First-principles data

* tetragonal Li2B4O7 (dilithium tetraborate) (space group I41cd): PBE mean atomic volume 10 A^3/atom [experimental value: volume = 8.85 Å³/atom (diffraction)]